Calculated properties

DFT (PBE) run on CoPt2Ni3 (space group C2/m), (100) surface, 12.8 Å film finished: DOS within ~0.2 eV of EF = 1.393 states/eV per atom, spin polarization near EF = -69.69 %, maximum site-projected spin moment = 1.969 μ_B
optB88-vdW run on ordered TiCl1.5Br1.5 (space group Pm) finished: formation energy per atom = -1.85 eV/atom
DFT (r2SCAN) run on ordered Ga0.75Al0.25As (space group R3m), (11-20) surface, 8.0 Å film finished: E_vac − E_CBM = 4.03 eV
DFT (PBE) run on LaPd2As2 (space group I4/mmm), (100) surface, 8.5 Å film finished: work function φ = 3.77 eV
HSE06@PBE run on PbSe, (110) film, about 13 Å thick, with Sn for the outermost Pb finished: E_vac − E_CBM = 4.01 eV
DFT (PBE) run on In2GaAl3P5N (space group P31m) finished: formation energy per atom = -0.41 eV/atom
DFT (r2SCAN) run on CaLa2S4 (space group I-42d), substitutional P impurity at the S site (PS), 1 in 16 finished: total spin magnetic moment of the cell = 1 μ_B, maximum site-projected spin moment = 0.454 μ_B
DFT (PBEsol) run on Cu, (111)-oriented slab, about 10 Å thick, with Sb for the outermost Cu finished: DOS within ~0.2 eV of EF = 0.349 states/eV per atom
DFT (PBE) run on ordered WS1.5Te0.5 (space group P3m1), neutral Cu interstitial (Cu_{i}), 24-atom cell, from the pure elements (remark: doubtful: it includes the strain energy of another functional's geometry) finished: E_f = 2.52 eV
PBE+D3(BJ) run on tetradymite-type Sb2SeTe2, atomically thin sheet, 2 layers finished: energy of cleavage = 0.45 J m-2
SevenNet-0 (machine-learned potential) run on ordered Sn0.5Ge0.5Sb2Te2S2 (space group Cm) (remark: doubtful: it includes the strain energy of another functional's geometry) finished: mixing energy relative to SnGeSb4Te8 and SnGeSb4S8 in the Cm structure = 22.26 meV per atom
DFT (PBEsol) run on alpha-LiGaO2 (space group R-3m), (11-20) surface, 4.4 Å film finished: mean nearest-neighbour distance = 1.896 Å, separation of the film's two opposite outermost atomic planes = 2.899 Å, minimum nearest-neighbour distance = 1.808 Å
DFT (PBEsol) run on orthorhombic BaTiO3, substitutional H impurity at the O site (HO) (next to 2 Ti), 8.33% H finished: calculated width of the largest electronic gap close to EF = 2.048 eV, calculated energy gap between occupied and unoccupied states = 0.000 eV [measured: undoped BaTiO3 (perovskite, P4mm): band gap = 3.3 eV (approximate)]
DFT-LDA run on TiS3 (space group P21/m) (remark: doubtful: it includes the strain energy of another functional's geometry) finished: formation energy per atom = -1.20 eV/atom
DFT (PBEsol) run on 1T-RhTe2 (space group P-3m1), (10-10) surface, 6.8 Å film (remark: doubtful) finished: DOS within ~0.2 eV of EF = 0.415 states/eV per atom
hybrid DFT (HSE06) run on wolframite-type MnMoO4, substitutional W impurity at the Mo site (WMo), 1 in 4 (remark: doubtful) finished: calculated width of the largest electronic gap close to EF = 1.644 eV
DFT-LDA run on PdSe2 (space group Pa-3) finished: mean atomic volume = 18.8 Å^3/atom [measured: PdSe2 (Pbca): volume = 21.20 Å³/atom (diffraction)]
DFT (PBEsol) run on HfSn3Se8, atomically thin sheet finished: calculated band gap = 0.25 eV
DFT (PBE) run on rock-salt ZnO (space group Fm-3m), (001) surface, 10.8 Å film finished: mean nearest-neighbour distance = 2.150 Å, separation of the film's two opposite outermost atomic planes = 8.678 Å, minimum nearest-neighbour distance = 2.131 Å
PBEsol0 run on ordered Ge1.5Si1.5N4 (space group P-6), substitutional Al impurity at the Ge site (AlGe), 8.33% Al finished: calculated width of the largest electronic gap close to EF = 3.975 eV, calculated energy gap between occupied and unoccupied states = 1.133 eV, maximum site-projected spin moment = 0.334 μ_B
DFT-LDA run on ordered Si0.5Ge0.5O2 (space group P63mc) finished: formation energy per atom = -2.21 eV/atom
TPSS run on PtPdSe2S2 (space group P21/c), (001) surface, 11.3 Å film finished: IP = 4.60 eV
DFT (PBE) run on tetragonal MoO2, (001) surface, 4.8 Å film finished: work function φ = 3.21 eV [measured: MoO2 (P21/c): work function = 5.9 eV (photoemission spectroscopy)]
DFT-LDA run on AlCu (space group P4/mmm), (110) surface, 6.0 Å film (remark: doubtful: it includes the strain energy of another functional's geometry) finished: E_surf = 1.66 J m-2
PET-OMAD-S+D3(BJ) (machine-learned potential) run on MgHgZnTe3 (space group P3m1), neutral Hg-on-Zn antisite (HgZn), 24-atom cell, from the pure elements finished: E_f = 0.44 eV
DFT (PBEsol) run on ordered Ga0.6Al0.4P0.2As0.8 (space group R3m), substitutional S impurity at the As site (SAs) (site 4 of 4), 25% S (remark: doubtful) finished: total spin magnetic moment of the cell = 0.124 μ_B, maximum site-projected spin moment = 0.039 μ_B
DFT (r2SCAN) run on ZnGa2S4 (space group I-42m), (101) surface, 9.3 Å film (remark: doubtful: it includes the strain energy of another functional's geometry) finished: E_surf = 0.63 J m-2
HSEsol run on rutile HfO2, (001) surface, 8.1 Å film finished: IP = 6.39 eV
MACE-MPA-0 (machine-learned potential) run on Ag3Au5Zn8 (space group Pm-3m) finished: mean atomic volume = 16.1 Å^3/atom
rev-vdW-DF2 run on ZrSSe (space group C2/m), atomically thin sheet, 1 layer finished: E_vac − E_CBM = 5.39 eV
MACE-MPA-0+D3(BJ) (machine-learned potential) run on Bi2Te2Se (space group P2/m) finished: mean atomic volume = 32.3 Å^3/atom
DFT (PBE) run on A-type Sc2O3, (0001) surface, 11.1 Å film finished: calculated band gap = 3.83 eV [measured: bulk Sc2O3 (Ia-3): band gap = 6.0 eV (approximate)]